When K3NaIn2Al2 (P-4m2) is calculated with PET-MAD-S 1.6 (machine-learned potential), the formation energy is 0.0 eV/atom.
When the Cu_Co defect in CoCl2 (C2/m) (1/12 substitution) is calculated with DFT (PBE), the total spin moment m_s of the cell is 3.978 Bohr magnetons and the maximum spin magnetic moment on a single atom is 2.481 Bohr magnetons.
When NaMnO2 (P2/c) is calculated with r2SCAN+rVV10, the maximum spin magnetic moment on a single atom is 3.641 Bohr magnetons. Experimentally, NaMnO2 (C2/m) has an ordered moment of 2.92 μB (for Mn).
We ran DFT (PBE) on the V_In^0 defect (site 3 of 3) in In3Ga3Al2N8 (Cm) (32 atoms per supercell, pure elements as reference) and found that its formation energy E_f is 5.3 eV.
When Sb4Se2STe3 (P1) is calculated with DFT-LDA (remark: doubtful: it includes the strain energy of another functional's geometry), the energy relative to the composition-weighted average of Sb4S3Te3 and Sb4Se3Te3 in their P1 forms is 0.520 meV atom⁻¹.
When the (11-20) surface of CsRbTiF6 (P3m1) (6.0 Å film) is calculated with DFT (PBE) (remark: doubtful: it includes the strain energy of another functional's geometry), the γ_surf is 0.2 J m-2.
When the Ti_Cr defect in rhombohedral perovskite LaCrO3 (1/8 substitution) is calculated with DFT-LDA (remark: doubtful: it includes the strain energy of another functional's geometry), the substitutional energy is -2.2 eV.
When the Si_Al defect (next to 10 Al and 3 Co) in Co2Al5 (P63/mmc) (1/20 substitution) is calculated with r2SCAN meta-GGA, the substitutional energy is 0.5 eV.
We ran DFT (PBEsol) on Nb substituting for Ta in Ti2TaAlC2 (P63mc) (25% Nb) and found that its density of states within about 0.4 eV of the Fermi energy is 0.327 states/eV per atom.
When the (11-20) Sr2F3Cl surface (R3m) (8.3 Å slab) is calculated with PBE+D3(BJ) (remark: doubtful: it includes the strain energy of another functional's geometry), the γ_surf is 0.6 J m-2.
When Bi substituting for Mo in a sheet of WMoTe4 (1 in 6) is calculated with r2SCAN+rVV10 (remark: doubtful: it includes the strain energy of another functional's geometry), the substitutional energy is 3.0 eV.
When a sheet of ScSbSe2Te (R3m) (3 layers) is calculated with PBE+D3(BJ), the energy of cleavage is 0.5 J m-2.
When AgCu4Al5 (Cm) is calculated with r2SCAN meta-GGA, the density of states within about 0.4 eV of the Fermi energy is 0.190 states/eV per atom.
When a sheet of Sb2S3 (Pnma) (2 layers) is calculated with r2SCAN+rVV10, the computed E_g is 1.4 eV. In the lab, bulk Sb2S3 (orthorhombic stibnite, Pnma) shows a band gap of 1.7 eV (single crystal, optical absorption).
When the (11-20) AlBAs2 surface (R3m) (9.2 Å slab) is calculated with DFT (PBEsol), the computed direct band gap is 0.803 eV.
We ran r2SCAN+rVV10 on the Br_O defect (site 1 of 4) in Y2TaNbO8 (C2) (1/16 substitution) (remark: doubtful: it includes the strain energy of another functional's geometry) and found that its substitutional energy is 5.7 eV.
When the W_Nb^0 defect (site 3 of 3) in WNb3S7Se (P3m1) (36-atom simulation cell) is calculated with PBE+D3(BJ), the mean outward displacement of first-shell atoms from the defect site is -0.044 angstrom and the largest atomic shift in the host crystal is 0.045 angstrom.
When Ti2Zn5Rh (I4/mmm) is calculated with PET-OMAD-S (machine-learned potential), the K_0 is 127 GPa.
When the (110) 3C-GaP surface (7.7 Å slab) is calculated with HSE06@PBE, the electron affinity is 3.9 eV. Measurements on it find an electron affinity of 3.74 eV ((110) face, photoemission ionisation energy less the band gap).
When the Si_As defect (site 1 of 3) in Mo2PAs3 (Cm) (with 11.1% silicon) is calculated with DFT (PBEsol), the unit cell dimension a is 8.907 angstrom, the b is 3.232 angstrom, the lattice parameter c is 7.596 angstrom, the doped-site bond distance d_avg, averaged over the 8 nearest neighbours is 2.716 angstrom and the relative change in mean atomic volume is -0.807 %.
When a sheet of BiInSe3 (R3m) (1-layer) is calculated with DFT-LDA (remark: doubtful), the ionisation energy is 5.9 eV.
We ran DFT-LDA on CsLi3S2 (P-3m1) and found that its computed E_g is 2.5 eV.
We ran SCAN on cubic BP and found that its computed width of the largest electronic gap close to E_F is 1.514 eV and its computed HOMO-LUMO gap is 1.514 eV. As measured, it has a band gap of 2.1 eV.
We ran PET-MAD-S 1.6 (machine-learned potential) on the (0001) hexagonal close-packed Rh surface (11.0 Å slab) and found that its γ_surf is 2.3 J m-2.